| compound | space group | experiment | theory | remark | result |
|---|---|---|---|---|---|
| NbCo$_{2}$Rh$_{5}$ | No. 123 | - | r2SCAN | the magnetic order is undecided | maximum local moment m$_{max}$ 2.26 μ_B; saturation magnetization 0.63 T; abs((N_↑ − N_↓)/(N_↑ + N_↓)) at E$_{F}$ 17 %; energy of the lowest non-ferromagnetic order relative to the ferromagnetic state 0.0 meV per magnetic atom |
| Ge | No. 164 | - | r2SCAN | - | ΔH$_{f}$ 0.1 eV atom⁻¹ |
| CrH(NH2)2 | C2/c | - | r²SCAN+rVV10 | - | calculated E$_{gap}$ 1.9 eV |
| ZnCN2 | Fdd2 | ZnCN2 (I-42d): volume = 13.16 Å³/atom (293 K, diffraction) | r2SCAN | - | atomic volume 13 Å³ per atom |